First-principles data

compound & space group & theory & bulk modulus [GPa] & measured \\
\hline
Cs$_3$BrCl$_2$ & Cmcm & PBEsol & 13 & - \\
B20 CoSi & P213 & PBEsol & 242 & bulk modulus 207 GPa \\